Calculated properties

Sc4Cu3Ba3O12 (I4/mcm, #140), temp. 600 K by r²SCAN -> 50% quantile of the κL-weighted phonon frequency distribution 54 cm-1, 90% quantile of the κL-weighted phonon frequency distribution 334 cm-1
KZnB3H12 (R3, #146) by r²SCAN -> αe 6.60, hole polaron coupling constant (Froehlich alpha) 9.96, mean energy of the longitudinal polar phonons 23 meV
Ir3Hf (Pm-3m, #221) by r²SCAN -> single-axis rms displacement u_rms (Hf, 298 K) 0.052 Å, single-axis rms displacement u_rms (Ir, 298 K) 0.050 Å
ZrTe4 (P4/mcc, #124) by r²SCAN -> temperature coefficient of resistance (TCR) at room temperature 0.35 % per K, resistivity ρ at T = 77 K 18 μΩ cm, 8 nm wire resistivity at room temperature along the best of three axes 190 μΩ cm, current-weighted MFP at room temperature 9.6 nm, Drude momentum relaxation time at room temperature 19 fs, electronic thermal conductivity κe at room temperature estimated using the Wiedemann-Franz law 8.1 W m-1 K-1
Sr3GeO (Imma, #74), electrons by r2SCAN+SOC (remark: The undoped crystal's own electrons and holes change the coefficient by 10 μV/K or more up to 10¹⁸ per cm³ at 600 K and up to 10¹⁹ at 900 K, and the second set's often at heavier doping and lower temperature too. Those values hang on the gap, and on giving electrons and holes the same relaxation time. r2SCAN usually makes a gap too narrow. HSE06 gives these bands a gap of 0.56 eV) -> S at carrier concentration 1e+18 cm⁻³ and T = 600 K -377 μV/K, S at carrier concentration 1e+19 cm⁻³ and T = 600 K -282 μV/K, S at carrier concentration 1e+20 cm⁻³ and T = 600 K -121 μV/K
GeP2S6 (R3, #146), electrons by r2SCAN+SOC (remark: The undoped crystal's own electrons and holes change the coefficient by 10 μV/K or more up to 10¹⁸ per cm³ at 900 K, and the second set's often at heavier doping and lower temperature too. Those values hang on the gap, and on giving electrons and holes the same relaxation time. r2SCAN usually makes a gap too narrow. HSE06 gives these bands a gap of 1.79 eV) -> S at carrier concentration 1e+18 cm⁻³ and T = 600 K -644 μV/K, S at carrier concentration 1e+19 cm⁻³ and T = 600 K -449 μV/K, S at carrier concentration 1e+20 cm⁻³ and T = 600 K -273 μV/K, S at carrier concentration 1e+21 cm⁻³ and T = 600 K -122 μV/K
CuHfGe2 (P4/nmm, #129) by r²SCAN -> electron–phonon mass-enhancement parameter λ 0.44, percentage of the electron-phonon coupling constant λ from the three lowest branches 15 %, superconducting transition temperature 0.62 K, superconducting critical temperature Tc (anisotropic calculation) 0.70 K, superconducting transition temperature from the McMillan formula 0.70 K, Allen–Dynes Tc 0.71 K; vs lab value: superconducting temperature 0.6 K
CrPSe4 (C2/m, #12) by r2SCAN+rVV10 and PBEsol+U -> high-frequency dielectric constant 11.1, lattice contribution to the permittivity ε_latt 1.63, refractive index (RI) 3.33, birefringence Δn 1.096, sub-gap reflectivity R 0.290, αel 25.9 Å³ per formula unit
scandium(III) telluride (C2/m, #12) by HSE06+SOC -> undoped electrical conductivity over relaxation time along the third principal axis at room temperature 0.018 ×10¹⁸ per Ω m s, undoped electrical conductivity over relaxation time along the third principal axis at 600 K 0.51 ×10¹⁸ per Ω m s, undoped electrical conductivity over relaxation time along the third principal axis at 900 K 1.9 ×10¹⁸ per Ω m s
V2Mg2CuO8 (P21/c, #14) by r²SCAN -> single-axis rms displacement u_rms (Cu, 0 K) 0.041 Å, single-axis rms displacement u_rms (Mg, 0 K) 0.051 Å, single-axis rms displacement u_rms (V, 0 K) 0.037 Å, single-axis rms displacement u_rms (O, 0 K) 0.056 Å
In4As3P (Pmm2) by r2SCAN+rVV10 -> specific heat cv at 298 K 0.262 J/g·K
RuCu2Sr3O9 (P-3m1, #164) by r²SCAN (remark: has imaginary modes; without LO-TO splitting) -> maximum zone-center phonon frequency (no LO-TO splitting) 721 cm-1
PbFCl-type lanthanum oxychloride by r²SCAN -> energy above the convex hull 0.0 meV per atom, atomisation energy per atom 6.20 eV per atom, density 5.36 g/cc; vs lab value: density 5.41 g/cm³ (PbFCl type, X-ray density from lattice constants, X-ray diffraction)
VCr3MgS8 (R3m, #160) by r²SCAN -> total magnetic moment per atom 0.7 Bohr magnetons per atom
YAsO3 (R3m, #160) by r²SCAN (remark: signs depend on the cell's orientation) -> d15 coefficient -11.9 pC/N, d22 coefficient 5.1 pC/N, d31 coefficient -2.0 pC/N, d33 coefficient 5.3 pC/N
Sn2Te5 (C2/m, #12) by r2SCAN+rVV10 -> specific heat cv at 298 K 0.196 J/g·K
TlLiCs2Cl6 (Fm-3m, #225) by r2SCAN+rVV10 -> cesium phonon band centre 56 cm-1, lithium phonon band centre 199 cm-1, thallium phonon band centre 90 cm-1, chlorine phonon band centre 136 cm-1
terbium disulfide (P21/c, #14), holes by HSE06 -> S at carrier concentration 1e+18 cm⁻³ and T = 600 K 642 μV/K, S at carrier concentration 1e+19 cm⁻³ and T = 600 K 443 μV/K, S at carrier concentration 1e+20 cm⁻³ and T = 600 K 246 μV/K, S at carrier concentration 1e+21 cm⁻³ and T = 600 K 63 μV/K
double perovskite MgCa2TeO6, temp. 300 K by r²SCAN -> cubic anharmonic force as a percentage of the harmonic force at classical thermal displacements 14, four-phonon share of heat-carrying phonon scattering in per cent 9, Wigner coherence term as a percentage of total κL 7
MnLa4Si3O13 (P63, #173), temp. 600 K by r2SCAN+U -> phonon thermal conductivity along the a axis 1.3 W m-1 K-1, κph ∥ b 1.3 W m-1 K-1, lattice thermal conductivity along the c axis 1.3 W m-1 K-1
PdRb2C2 (P-3m1, #164) by HSE06 -> high-frequency dielectric constant 4.17, refractive index (RI) 2.04, birefringence Δn 0.620, sub-gap reflectivity R 0.117, αel 16.2 Å³ per formula unit
cubic zinc indium sulfide (Fd-3m, #227), holes by r2SCAN+SOC -> S at carrier concentration 1e+18 cm⁻³ and T = 900 K 843 μV/K, S at carrier concentration 1e+19 cm⁻³ and T = 900 K 645 μV/K, S at carrier concentration 1e+20 cm⁻³ and T = 900 K 447 μV/K, S at carrier concentration 1e+21 cm⁻³ and T = 900 K 248 μV/K
GeNb3S6 (P63/mcm, #193) by r²SCAN -> average volume per atom 20 Å³ per atom; vs lab value: volume 19.47 Å³/atom (diffraction)
AlGaSrSe4 (P4/nbm, #125), temp. 300 K by r2SCAN+rVV10 -> median free path ℓ of the phonons that carry heat 24 nm, median heat-carrier speed 2.0 km/s, median phonon scattering time for heat-carrying modes 12 ps
CuSi2P3 (Imm2, #44) by HSE06+SOC -> intrinsic Seebeck coefficient along the c axis at room temperature 342 μV/K, intrinsic Seebeck coefficient along the c axis at 600 K 188 μV/K, intrinsic Seebeck coefficient along the c axis at 900 K 70 μV/K
LaBN2 (P-1, #2), temp. 300 K by r²SCAN -> 50% quantile of the κL-weighted phonon frequency distribution 55 cm-1, 90% quantile of the κL-weighted phonon frequency distribution 169 cm-1
PdNa2P2O7 (C2/c, #15) by r²SCAN -> single-axis rms displacement u_rms (Na, 298 K) 0.117 Å, single-axis rms displacement u_rms (Pd, 298 K) 0.093 Å, single-axis rms displacement u_rms (P, 298 K) 0.084 Å, single-axis rms displacement u_rms (O, 298 K) 0.109 Å
CuYPbS3 (Pnma, #62) by r²SCAN (remark: without LO-TO splitting) -> maximum zone-center phonon frequency (no LO-TO splitting) 301 cm-1
TbNaSe2 (R-3m, #166), electrons by HSE06 -> S at carrier concentration 1e+18 cm⁻³ and T = 900 K -664 μV/K, S at carrier concentration 1e+19 cm⁻³ and T = 900 K -466 μV/K, S at carrier concentration 1e+20 cm⁻³ and T = 900 K -272 μV/K, S at carrier concentration 1e+21 cm⁻³ and T = 900 K -108 μV/K
rubidium tetraiodozincate (P21/m, #11), electrons by r2SCAN+SOC -> maximum PF/τ at room temperature with a Seebeck coefficient of at least 100 μV/K in magnitude 4.9 ×10¹⁰ W/(m K² s)
ZnIr2B2 (I4/mmm, #139), holes by r2SCAN+SOC (remark: The undoped crystal's own electrons and holes change the coefficient by 10 μV/K or more up to 10²¹ per cm³ at 300 K, up to 10²¹ at 600 K and up to 10²¹ at 900 K, and the second set's often at heavier doping and lower temperature too. Those values hang on the overlap, and on giving electrons and holes the same relaxation time. r2SCAN can close a real gap. HSE06 gives these bands no gap) -> S at carrier concentration 1e+18 cm⁻³ and T = 600 K 8 μV/K, S at carrier concentration 1e+19 cm⁻³ and T = 600 K 9 μV/K, S at carrier concentration 1e+20 cm⁻³ and T = 600 K 11 μV/K, S at carrier concentration 1e+21 cm⁻³ and T = 600 K 22 μV/K
SnRb2O2 (P212121, #19) by HSE06 -> high-frequency dielectric constant 3.44, refractive index (RI) 1.85, birefringence Δn 0.028, sub-gap reflectivity R 0.090, αel 13.1 Å³ per formula unit